DFT results

monoclinic CaClI (C2/m), uniaxially strained by +3% along [001], zero transverse strain by evGW0@r²SCAN → computed bandgap energy 6.88 eV
InAlB2N4 (Pm), on the lattice of GaAlB2N4 by M05 → computed bandgap energy 5.00 eV
monoclinic SrCaCoAl (Cm) by DFT-HSE06 → computed bandgap energy 0.00 eV
Th3P4-type Ti3N4 (I-43d) by DD-RSH-CAM → computed bandgap energy 0.98 eV [expt.: Ti3N4 (phase not stated): optical gap = 0.93 eV]
tetragonal AgZn2AlO4 (I-42m) by r²SCAN+rVV10 → computed bandgap energy 0.73 eV
orthorhombic Pt3Au6ZnHg2 (Cmm2) by DFT-HSE06 → computed bandgap energy 0.00 eV
tetragonal GeSi2 (I4_1/amd), uniaxially strained by +1% along [100] by DFT-HSE06 → computed bandgap energy 0.98 eV
hexagonal CsLiSe (P-6m2) by DFT-r2SCAN → computed bandgap energy 2.52 eV
rhombohedral HfZr2C2 (R-3m), in the HfTi2C2 lattice by DFT-HSE06 → computed bandgap energy 0.00 eV
monoclinic NaSbS2 (C2/c) by DFT (LDA) (remark: doubtful: the gap is so narrow that the bands may be crossed or inverted) → computed bandgap energy 0.06 eV [expt.: band gap = 1.73 eV (monoclinic, powder, 300 K, UV-Vis diffuse reflectance)]
M'-type LuTaO4 by DFT (LDA) → computed bandgap energy 3.99 eV
InGaAl3As5 (Imm2) by PBEsol+D3(BJ) → computed bandgap energy 1.01 eV
Mg3Pd3In (R-3m) by DFT (LDA) → computed bandgap energy 0.00 eV
rhombohedral InAl4N2As3 (R3m), in the InGa4N2As3 lattice by DFT-HSE06 → computed bandgap energy 0.00 eV
CdZn3Se2STe (Cm) by optB86b-vdW → computed bandgap energy 0.19 eV
tetragonal Ag2Cu5Al (I4/mmm), in the Ag2Zn5Al lattice by HSE12s → computed bandgap energy 0.00 eV
rhombohedral RhAl3S6 (R-3), uniaxially strained by +1.6% along [0001] by DFT-HSE06 → computed bandgap energy 2.04 eV
rhombohedral Mg2HfTiO6 (R3) by DFT-HSE06 → computed bandgap energy 5.62 eV
cubic Sc3AlN4 (Pm-3m) by GW (G₀W₀@HSE06) → computed bandgap energy 1.79 eV
In2Te5 (I4/m) by DFT-HSE06 → computed bandgap energy 1.71 eV
alpha-Al, [001]–[110] shear strain: +1.12% by DFT-HSE06 → computed bandgap energy 0.00 eV [expt.: unstrained Al (Fm-3m): band gap = 0 eV (a metal, no gap)]
monoclinic MgZn5CdTe7 (Cm) by evGW0@r²SCAN → computed bandgap energy 2.43 eV
kagome FeGe, (10-10) plane strained biaxially by +3% by DFT-HSE06 → computed bandgap energy 0.00 eV [expt.: unstrained FeGe (hexagonal kagome (CoSn type), P6/mmm): band gap = 0 eV (metallic, no gap)]
orthorhombic BaAgInSn2 (Imm2) by GAM → computed bandgap energy 0.00 eV
orthorhombic SnTe (Pnma), at 2 gigapascals by DFT-HSE06 (remark: doubtful) → computed bandgap energy 0.24 eV [expt.: SnTe (Fm-3m) at ambient pressure: band gap = 0.3 eV (0 K)]
rhombohedral Rb3MoO3F3 (R3) by mBJ → computed bandgap energy 4.99 eV
TiIrCu (Cmcm), at 2.5 GPa by DFT-r2SCAN → computed bandgap energy 0.00 eV
tetragonal Fr2RbH3 (I4/mmm), (100) plane strained biaxially by -2% by DFT-r2SCAN → computed bandgap energy 2.50 eV
monoclinic RuAsS (P2_1/c), in the RuAsSe lattice by mTASK → computed bandgap energy 1.07 eV [expt.: unstrained RuAsS (arsenopyrite type, P21/c): optical gap = 1.2 eV (298 K, approximate, diffuse reflectance)]
hexagonal TiNiC (P-62m) by DFT-HSE06 → computed bandgap energy 0.00 eV
ferroelectric LiTaO3 by DD-r²SCANH → computed bandgap energy 5.95 eV [expt.: band gap = 4.8 eV (powder, UV-vis diffuse reflectance)]
rhombohedral MgSnTe2 (R-3m), at 1.5 gigapascals by DFT-PBEsol → computed bandgap energy 0.00 eV